First-principles data

Q: What does PBE0@PBE give for MgZnO2 (Cm)?
A: The calculated smallest direct gap is 4.442 eV.
Experimentally, MgZnO2 (alloy, P63mc) has a band gap of 4.5 eV (film).

Q: What does r²SCAN give for Li4BrCl3 (Pm-3m)?
A: The atomic volume is 18 Å^3/atom.